Task: estimate the PET-MAD-S 1.6 (machine-learned potential) result for wurtzite MgTe (P63mc) (+3% biaxial strain in the (10-10) plane).
Answer: volume 34.9 Å³/atom
In the lab, unstrained MgTe (P63mc) shows a volume of 33.00 Å³/atom (diffraction).

Q: What does MACE-MPA-0 (machine-learned potential) give for NaIn2 (I4/mmm)?
A: The energy of formation is -0.11 eV/atom.

Q: What does GGA-PBEsol give for anatase-type SnO2 (I41/amd) (at 9 GPa)?
A: The computed smallest direct gap is 2.447 eV.
Experimentally, SnO2 (tetragonal, P42/mnm) at ambient pressure has a band gap of 3.6 eV.

Task: estimate the MACE-MPA-0 (machine-learned potential) result for CoFeB (Ima2) (+1.6% biaxial strain in the (001) plane, other dimensions held).
Answer: energy relative to the unstrained cell 7.782 meV/atom and mean in-plane stress, positive in tension 8.586 GPa

Task: estimate the GLLB-SC result for a sheet of Ga6Se5S (remark: doubtful).
Answer: hole mass (harmonic mean over directions) 2.939 m_e

Task: estimate the r²SCAN result for GeSiN2O (Cc) (+1.5% biaxial strain in the (001) plane).
Answer: computed band gap 4.21 eV

Task: estimate the GGA-PBEsol result for PdAuAl4 (R-3m) (at 7.5 GPa).
Answer: density of states within about 0.2 eV of the Fermi level 0.328 states/eV per atom

Q: What does SevenNet-l3i5 (machine-learned potential) give for LiDy4MnCd2 (R-3m)?
A: The bulk modulus is 46 GPa.

Q: What does SevenNet-0 (machine-learned potential) give for Cd2GeSiO6 (R3)?
A: The lowest optical phonon at the zone centre (negative if imaginary) is 102.4 cm⁻¹.

Q: What does GGA-PBE give for Sr2TiSnO6 (I4/m) (+1% uniaxial strain along [001]) (remark: doubtful)?
A: The hole mass (harmonic mean over directions) is 1.808 m_e.

Q: What does r2SCAN+D3(BJ) give for Ga3SbAs2 (I-4m2)?
A: The volume is 24.4 Å³/atom.

Q: What does PBE+U give for GdAlB4 (Cmmm)?
A: The lattice constant a is 7.380 Å, the lattice constant b is 9.421 Å and the lattice constant c is 3.600 Å.

Task: estimate the HSE06@PBE result for ordered In0.5Ga0.5N (R3m) (+2.25% biaxial strain in the (0001) plane).
Answer: computed band gap 1.01 eV
In the lab, In0.5Ga0.5N (alloy, wurtzite, P63mc) shows a band gap of 1.75 eV (film, 295 K, optical absorption).

Q: What does HSE06@PBE give for ordered Zr0.75Hf0.25O2 (Pmm2) (+3% uniaxial strain along [001])?
A: The computed band gap is 6.27 eV.

Task: estimate the r²SCAN result for La3Tl (Pm-3m).
Answer: lattice constant a 5.069 Å, density 7.920 g/cm³, mean distance to the nearest neighbour 3.584 Å, shortest distance from Tl to its first shell of neighbours 3.584 Å and longest distance from Tl to its first shell of neighbours 3.584 Å
Experimentally, it has a = 5.06 Å (diffraction).

Q: What does GGA-PBEsol give for Sr2RuNbO6 (P4/mbm)?
A: The net moment is 0.11 μB/atom.